| Compound | Theory | Volume [Å³/atom] | measured |
|---|---|---|---|
| rutile-type WO2 | LDA | 10.7 | WO2 (P21/c): volume = 11.09 Å³/atom (diffraction) |